Computed values

compound	space group	case	method	remark	result	experimental value
PbSi4C5	R3m	-2.4% biaxial strain in the (0001) plane	PET-OMat-S (machine-learned potential)	-	frequency of the lowest Γ-point optical mode (negative values denote imaginary frequencies) 67.43 cm⁻¹	-
Au<sub>5</sub>Ag	#10	+1.2% (001) biaxial strain	PET-OMAD-S (machine-learned potential)	-	atomic volume 17.0 Å3/atom	-
ordered GaP<sub>0.5</sub>As<sub>0.5</sub>	#31	-1% (001) biaxial strain	DFT-r2SCAN	-	hole effective mass (harmonic mean over directions) 0.191 m0; ΔE vs. the undeformed cell 1.906 meV per atom; average in-plane stress (σ<sub>xx</sub> + σ<sub>yy</sub>)/2 (tensile > 0) -1.433 GPa	-
ordered Mg<sub>0.75</sub>Zn<sub>0.25</sub>Se	#65	-	PBE+D3	-	frequency of the lowest Γ-point optical mode (negative values denote imaginary frequencies) 45.65 cm⁻¹	-
In<sub>3</sub>GaN<sub>2</sub>As<sub>2</sub>	#115	-	PET-OMAD-S (machine-learned potential)	-	atomic volume 20.0 Å3/atom	-
BaPbSn<sub>2</sub>S<sub>4</sub>	#12	-	DFT-PBE	-	atomic volume 28.0 Å3/atom	-
B3 zinc(II) oxide	-	+3.6% [001]/[110] shear strain	r2SCANh	-	calculated direct band gap 1.991 eV	unstrained ZnO (zinc blende, F-43m): band gap = 3.27 eV
SiC (carborundum)	#187	+3.6% (0001) biaxial strain	rev-vdW-DF2	without LO-TO splitting	highest Γ-point phonon frequency 868 cm⁻¹	unstrained SiC (3C (zinc blende), F-43m): highest zone-centre phonon = 797.5 cm⁻¹ (292 K, FTIR reflectance)